DFT results

## HfNbSi₂As₂ in P4mm, #99
PBEsol results
electronic DOS in a window of about ±0.2 eV centered on the Fermi energy: 0.257 states/eV per atom
Hill shear modulus: 101.6 GPa
Young's modulus E in the Hill approximation: 248.7 GPa
elastic stiffness c11: 264.7 GPa
elastic stiffness c12: 91.51 GPa
elastic stiffness c13: 83.24 GPa

## Ta2NbCN2 in Pm
rMS-RPBEl results
electronic DOS in a window of about ±0.4 eV centered on the Fermi energy: 0.240 states/eV per atom

## Ba₄SiGeO₈ in Pmn2₁, #31
HSE06 results
atomic volume: 16.5 Å³ per atom

## orthorhombic Cu₃AsS₄, +1% biaxial strain parallel to (100), zero out-of-plane strain
rev-vdW-DF2 results
electronic DOS in a window of about ±0.4 eV centered on the Fermi energy: 0.222 states/eV per atom

## BP in P-6m2, #187
HISS results
calculated Eg (direct): 1.475 eV
experiment: BP (F-43m): smallest direct gap = 4.25 eV (film, photo- and electroreflectance)

## Ti₂PtS₄Se₂ in P3m1, #156, using the Hf₂PtS₄Se₂ cell parameters
r2SCAN+D3(BJ) results
mean NN distance: 2.475 Å
⟨d⟩ from the Ti site to its 6 NNs: 2.503 Å

## NbMoN in P4/nmm, #129
r2SCAN results
atomic volume: 12.4 Å³ per atom

## SrSnO₃ in Imma, #74, shear strain of +2.25% between the [010] and [100] directions
PBEsol results
strain energy per atom: 1.059 meV/atom
τ: 1.201 GPa

## TiV₂TaC₄ in Pmm2, #25
PBEsol results
lowest q = 0 optical phonon frequency ν_opt (minus sign if imaginary): 142.0 cm-1

## Ba₄P₂O in Cmce, #64, -1% isotropic strain within the (001) plane
HSE06 results
calculated Eg (direct): 1.656 eV
strain energy per atom: 1.216 meV/atom
avg. in-plane stress (+ = tension): -0.625 GPa

## Ge2N2O in I4/mmm
r2SCAN+rVV10 results
electronic DOS in a window of about ±0.2 eV centered on the Fermi energy: 0.094 states/eV per atom

## BaPt2Zn4 in I4/mmm
r2SCAN results
electronic DOS in a window of about ±0.2 eV centered on the Fermi energy: 0.376 states/eV per atom

## Cu2ZnSnO4 in C2/m
r2SCAN-L results
remark: doubtful: it includes the strain energy of another functional's geometry
E_f: -1.24 eV/atom

## InGaB₃As₅ in Cm, #8
PBEsol results
atomic volume: 17.6 Å³ per atom

## Ti₈LiPtCu₂ in C2/m, #12
r2SCAN results
electronic DOS in a window of about ±0.4 eV centered on the Fermi energy: 0.711 states/eV per atom
highest zone-center phonon frequency of the computed cell: 468.0 cm-1
alloy formation enthalpy from the Cmmm parent compounds Ti₄LiCu and Ti₄PtCu: -0.068 meV/atom

## TaNb₂Au₆ in R-3m, #166, P = 4 GPa
PBEsol+DMFT results
calculated energy band gap: 0.00 eV

## Cs₂SrCdCl₆ in Fm-3m, #225
LDA results
atomic volume: 29.8 Å³ per atom

## hcp Ni in P6₃/mmc, #194
HSE06 results
remark: doubtful: the cell isn't fully relaxed
lowest q = 0 optical phonon frequency ν_opt (minus sign if imaginary): -186.8 cm-1

## In₄LaY in F-43m, #216
HSEsol results
calculated energy band gap: 0.00 eV

## WP₂ in Cmc2₁, #36, +1% isotropic strain within the (100) plane
PBEsol results
lowest q = 0 optical phonon frequency ν_opt (minus sign if imaginary): 160.2 cm-1

## NaScO₂ in P6₃/mmc, #194
SCAN results
calculated energy band gap: 4.48 eV

## SrCuPtGe2 in I-4m2
PET-OMat-S (machine-learned potential) results
lowest q = 0 optical phonon frequency ν_opt (minus sign if imaginary): 22.18 cm-1

## PF₃ in Ama2, #40, P = 2 GPa
rVV10 results
lowest q = 0 optical phonon frequency ν_opt (minus sign if imaginary): 71.38 cm-1

## Zr2Si2TeSe in P4mm
LDA+SOC results
calculated energy band gap: 0.00 eV

## Pb₂Sn₂S₃Se in R-3m, #166, -3% uniaxial deformation along [0001]
r2SCAN results
remark: without LO-TO splitting
top zone-centre optical mode: 233 cm-1

## CaY2Au3 in P4/mmm
HSE06 results
remark: doubtful: it includes the strain energy of another functional's geometry
E_f: -0.85 eV/atom

## hcp Cd in P6₃/mmc, #194
r2SCAN results
remark: doubtful: the k-mesh, or the interpolation on it, may be too coarse
mean NN distance: 2.954 Å
unit-cell edge length a: 2.954 Å
c-axis lattice parameter: 5.873 Å
experiment: a = 2.979, c = 5.617 Å (293 K)

## Ni₃InSn₂ in P6/mmm, #191
N12 results
E_f: -0.37 eV/atom

## Nd₂PSb in P4/mmm, #123
MACE-MPA-0 (machine-learned potential) results
remark: not the ground state; without LO-TO splitting
top zone-centre optical mode: 160 cm-1

## NbIO₄F₂ in P1, #1
optB88-vdW results
CBM effective mass: 1.16 m_0

## Sc2O2S in P-3m1
LDA results
calculated Eg (direct): 2.757 eV

## Ta3NbAs4Se4 in Pm
MACE-MPA-0 (machine-learned potential) results
remark: doubtful: it relaxed to a cell whose proportions differ from the given one's by over 8%
E_f: -0.42 eV/atom